UAuSi (P-6m2): theory against experiment

Volume. Calculations give 21.29 Å³/atom with r²SCAN and 20.68 Å³/atom with GGA-PBE. In the lab it is 20.18 Å³/atom (diffraction).